When PtNi6 [C2/m] is calculated with PET-OMat-S (machine-learned potential), the bulk modulus is 206 GPa. We ran PET-OMat-S (machine-learned potential) on a FeCo2(11-20) slab [P-3m1] (film thickness 3.7 Å) and found that its surface energy is 2.44 J/m². When a P-on-Se substitution (P_Se) in ZrTiS2Se2 [P-3m1] (12.5% P doping) is calculated with DFT-LDA, the density of states within about 0.4 eV of the Fermi level is 0.242 states/eV per atom. We ran DFT (PBE) on a t-HfO2(1 0 0) slab (film thickness 3.6 Å) (remark: doubtful: it includes the strain energy of another functional's geometry) and found that its surface energy is 0.94 J/m². When a neutral Ge vacancy (site 1 of 3) in Sn2Si3Ge5 [I-4m2] (30-atom cell, from the pure elements) is calculated with MACE-MPA-0 (machine-learned potential), the defect formation energy is 2.57 eV. When a hexagonal TaSi2(0001) slab (film thickness 6.5 Å) is calculated with DFT-LDA, the surface energy is 2.67 J/m². When ZrSnSi2O8 [P1] is calculated with DFT (PBE), the mean electron mass is 1.04 electron masses. We ran DFT (PBEsol) on Ga5P2As2Sb [I-4m2] and found that its hole mass (harmonic mean over directions) is 0.102 m_e, its shear modulus (Hill average) is 43.10 GPa, its Young's modulus (Hill average) is 107.5 GPa, its elastic constant C11 is 136.9 GPa and its elastic constant C12 is 25.16 GPa. When Cl substituting for O (4-fold site) in hexagonal La2O3 [P-3m1] (1 in 18) is calculated with revPBE (remark: doubtful: it includes the strain energy of another functional's geometry), the substitution energy is 4.68 eV. When a GaAlB2N4(11-20) slab [P3m1] (film thickness 7.2 Å) is calculated with RPBE, the electron affinity is 2.80 eV. When a neutral Cs vacancy (V_Cs) in Cs2MnF6 [Fm-3m] (36-atom simulation cell) is calculated with r2SCAN meta-GGA, the net spin moment of the cell is 11 μB and the largest spin moment on one atom is 2.614 μB. When a Hf2VRh(1 1 0) slab [P4/mmm] (film thickness 6.8 Å) is calculated with DFT (PBEsol), the density of states within about 0.2 eV of the Fermi level is 1.560 states/eV per atom. We ran DFT (PBE) on a wurtzite LiCl(11-20) slab (film thickness 9.8 Å) and found that its surface energy is 0.20 J/m². We ran AM05 on a Ge-on-Ga substitution (Ge_Ga) in InGaS3 [R32] (25% Ge doping) (remark: doubtful: the moment doesn't fit the electron count, so bands are partly filled on this k-mesh) and found that its net spin moment of the cell is 0.848 μB and its largest spin moment on one atom is 0.162 μB. When Al2Ga2P3As [Amm2] is calculated with PET-OMat-S (machine-learned potential), the energy of formation is -0.49 eV per atom. When In3GaSe2S2 [P3m1] is calculated with PBE+D3(BJ) (remark: doubtful), the mean electronic relative permittivity is 7.711 and the long-wavelength refractive index (mean over directions) is 2.777. When Bi2O2Se (I4/mmm) is measured, a = 3.88, c = 12.16 Å (tetragonal layered). We ran r2SCAN meta-GGA on Bi2O2Se [I4/mmm] and found that its lattice constant a is 3.896 Å, its lattice constant c is 12.29 Å, its density is 9.414 g/cm³, its mean distance to the nearest neighbour is 2.516 Å and its mean distance from Se to its 20 nearest neighbours is 3.553 Å. We ran SevenNet-0 (machine-learned potential) on the neutral N interstitial (N_i) in rutile-type IrO2 (O-rich case, periodic cell with 24 atoms) and found that its defect formation energy is 3.45 eV. We ran DFT (PBEsol) on ZrSiN2O [Cm] and found that its mean distance from Zr to its 4 nearest neighbours is 2.065 Å. When a H-on-N substitution (H_N) (site 1 of 3) in Hf3CN2 [P2/m] (1 out of 8) is calculated with DFT (PBE) (remark: doubtful: it includes the strain energy of another functional's geometry), the substitution energy is 2.90 eV. We ran r2SCAN meta-GGA on VOCl [Pmmn] and found that its net moment is 0.67 μB per atom. When ilmenite-type MgSnO3 is calculated with rigid-ion Morse (force field), the volume is 11.5 Å³ per atom. When the (11-20) surface of Ag2CuIn [P3m1] (4.5 Å film) is calculated with DFT (PBEsol) (remark: doubtful), the density of states within about 0.2 eV of the Fermi level is 0.442 states/eV per atom. When a WMo2(0 1 0) slab [Fmmm] (film thickness 11.1 Å) is calculated with DFT (PBEsol), the mean distance to the nearest neighbour is 2.656 Å, the distance between the film's outermost nuclei is 8.732 Å and the shortest distance between two atoms is 2.638 Å. When neutral S on the Mo site (S_Mo) in a sheet of MoW2S6 (36-atom simulation cell) is calculated with DFT (PBE), the electron affinity is 4.66 eV. We ran DFT (PBEsol) on the (100) surface of MnP-type WP [Pnma] (5.7 Å film) (remark: doubtful: it includes the strain energy of another functional's geometry) and found that its surface energy is 2.48 J/m². We ran HSE06 hybrid DFT on a (0 0 1) slab of tetrarooseveltite (BiAsO4) (film thickness 8.7 Å) and found that its calculated smallest direct gap is 4.165 eV. When InGaSe2 [Pm] is calculated with PET-OMat-S+D3(BJ) (machine-learned potential), the shear modulus (Hill average) is 16.75 GPa, the Young's modulus (Hill average) is 41.97 GPa, the highest zone-centre vibration of the computed cell is 259.2 cm⁻¹ and the energy of mixing from InSe and GaSe in the R3m structure is 10.51 meV/atom. When an atomically thin sheet of Cr2Si2Te5S is calculated with DFT-LDA (remark: doubtful), the electron affinity is 4.86 eV. We ran DFT (PBE) on a Bi-on-Ge substitution (Bi_Ge) in β-Ge3N4 (1 out of 12) (remark: doubtful) and found that its net spin moment of the cell is 0.500 μB and its largest spin moment on one atom is 0.069 μB. When Ga2BAsSb2 [Imm2] is calculated with PBE+D3(BJ), the density of states within about 0.2 eV of the Fermi level is 0.078 states/eV per atom. We ran vdW-DF-cx on a neutral Ga vacancy (V_Ga) in cubic GaSb (Sb-rich case, periodic cell with 32 atoms) (remark: doubtful: it includes the strain energy of another functional's geometry) and found that its defect formation energy is 1.44 eV.